{"compound": "platinum (Pt)", "system": "thin film exposing the (111) face, about 12 Å thick, with Al for the outermost Pt", "method": "DFT (PBEsol)", "calculated band gap [eV]": 0.00}
{"compound": "tellurium (Te)", "system": "thin film exposing the (0001) face, about 8 Å thick, with Se for the outermost Te", "method": "HSE06 hybrid DFT", "calculated band gap [eV]": 0.00}
{"compound": "body-centered cubic gold (110) surface", "system": "11.7 Å film", "experiment": "bulk Au (Fm-3m): band gap = 0 eV (a metal, no gap)", "method": "PW91", "calculated band gap [eV]": 0.00}
{"compound": "wurtzite aluminium antimonide (11-20) surface", "space_group": "P6₃mc", "system": "6.6 Å film", "experiment": "bulk AlSb (sphalerite, F-43m): band gap = 1.6 eV (298 K)", "method": "DFT (PBE)", "calculated band gap [eV]": 0.58}
{"compound": "magnesium selenide (MgSe)", "system": "thin film exposing the (11-20) face, about 8 Å thick, with Te for the outermost Se", "method": "r²SCAN+rVV10", "calculated band gap [eV]": 3.24}
{"compound": "TiTaSi₄", "space_group": "Amm2", "method": "DFT (PBE)", "calculated band gap [eV]": 0.00}
{"compound": "rock-salt lead monoselenide (110) surface", "system": "6.6 Å film", "experiment": "bulk PbSe (cubic, Fm-3m): band gap = 0.27 eV (300 K)", "method": "HSE06 hybrid DFT", "calculated band gap [eV]": 0.00}
{"compound": "Cd2SeTe", "space_group": "P3m1", "method": "PBE+D3", "calculated band gap [eV]": 0.17}
{"compound": "KTiSe₂ (11-20) surface", "space_group": "R3m", "system": "7.5 Å film", "method": "DFT (PBEsol)", "calculated band gap [eV]": 0.00}
{"compound": "CoAu₃Cu₂Sn₆ (10-10) surface", "space_group": "P-3m1", "system": "3.6 Å film", "method": "DFT (PBEsol)", "calculated band gap [eV]": 0.00}
{"compound": "LiNbO3-type lithium metatantalate", "experiment": "band gap = 4.7 eV", "method": "PBE0@PBE", "calculated band gap [eV]": 6.34}
{"compound": "Zr₂TeSSe₂", "system": "nanosheet", "method": "r²SCAN+rVV10", "remark": "doubtful: so small a gap may close between the k-points", "calculated band gap [eV]": 0.04}
{"compound": "MoSeTe", "space_group": "Pmma", "system": "nanosheet, 1 layer", "method": "HSE06@PBE", "calculated band gap [eV]": 1.74}
{"compound": "LiAgNb₂O₆", "space_group": "R3", "method": "HSE06 hybrid DFT", "calculated band gap [eV]": 3.91}
{"compound": "orthorhombic GeS", "space_group": "Pnma", "system": "sheet, 1 layer", "experiment": "GeS (Pnma): band gap = 1.6 eV (nanostructure, 60 layers, absorption edge)", "method": "PBE0@PBE", "calculated band gap [eV]": 2.94}
{"compound": "fcc indium metal (001) surface", "system": "7.0 Å film", "experiment": "bulk In (I4/mmm): band gap = 0 eV (a metal, no gap)", "method": "DFT (PBEsol)", "calculated band gap [eV]": 0.00}
{"compound": "LaYAl2O6", "space_group": "P4/mmm", "method": "HSE06 hybrid DFT", "calculated band gap [eV]": 4.62}
{"compound": "cadmium pyrovanadate (Cd₂V₂O₇)", "space_group": "C2/m", "method": "PBE0", "calculated band gap [eV]": 4.67}
{"compound": "InGaMgO₄", "space_group": "R3m", "method": "DFT-LDA", "calculated band gap [eV]": 1.81}
{"compound": "HfWO₄ (100) surface", "space_group": "I-4m2", "system": "8.1 Å film", "method": "DFT (PBE)", "calculated band gap [eV]": 0.00}
{"compound": "guanajuatite (dibismuth triselenide)", "system": "(001)-oriented surface, 22.9 Å film", "experiment": "bulk Bi2Se3 (tetradymite, R-3m): band gap = 0.27 eV (298 K)", "method": "LAK", "calculated band gap [eV]": 1.43}
{"compound": "yttrium orthoniobate (YNbO₄)", "space_group": "P2₁/c", "experiment": "YNbO4 (monoclinic fergusonite, C2/c): band gap = 4.55 eV (powder, UV-vis diffuse reflectance)", "method": "DFT (PBE)", "calculated band gap [eV]": 2.17}
{"compound": "TiMo5", "space_group": "P4/mmm", "method": "DFT-LDA", "calculated band gap [eV]": 0.00}
{"compound": "LiVO₂", "space_group": "R-3m", "method": "PW91", "calculated band gap [eV]": 0.00}
{"compound": "Ga₅AlAs₆", "space_group": "Cm", "method": "HSE06@PBE", "calculated band gap [eV]": 1.06}
{"compound": "hexagonal close-packed elemental rhodium", "experiment": "Rh (phase not stated): band gap = 0 eV (a metal, no gap)", "method": "WC", "calculated band gap [eV]": 0.00}
{"compound": "D022-TiGa₃ (100) surface", "space_group": "I4/mmm", "system": "7.6 Å film", "experiment": "bulk TiGa3 (tetragonal, I4/mmm): band gap = 0 eV (a metal, no gap)", "method": "SCAN", "calculated band gap [eV]": 0.00}
{"compound": "MnCoP", "space_group": "Pnma", "system": "(010) surface, 6.8 Å film", "method": "PW91", "calculated band gap [eV]": 0.00}
{"compound": "TaPtS₄", "system": "nanosheet", "method": "DFT (PBE)", "calculated band gap [eV]": 0.00}
{"compound": "palladium (Pd)", "system": "(111)-oriented surface, 11.4 Å film", "experiment": "bulk Pd (Fm-3m): band gap = 0 eV (a metal, no gap)", "method": "optB88-vdW", "calculated band gap [eV]": 0.00}
{"compound": "titanium monosilicide (TiSi)", "system": "thin film exposing the (010) face, about 8 Å thick, with Ta for the outermost Ti", "method": "DFT (PBEsol)", "calculated band gap [eV]": 0.00}
{"compound": "HgZnSnSe₄", "space_group": "I-4", "method": "HSE06 hybrid DFT", "calculated band gap [eV]": 1.58}